Simulation summary

- MgGeO3 in I4/mcm, at 5 GPa: DFT-PBE volume 9.7 Å³/atom [lab value: MgGeO3 (C2/c) at ambient pressure: volume = 10.88 Å³/atom (293 K, diffraction)]
- alpha-quartz-type CO2, at 2.5 GPa: DFT-PBEsol (remark: without LO-TO splitting) highest zone-center phonon 1189 cm-1 [lab value: CO2 (alpha-CO2 (cubic), Pa-3): highest zone-centre phonon = 2344 cm⁻¹ (film, 65 K, infrared transmission spectroscopy)]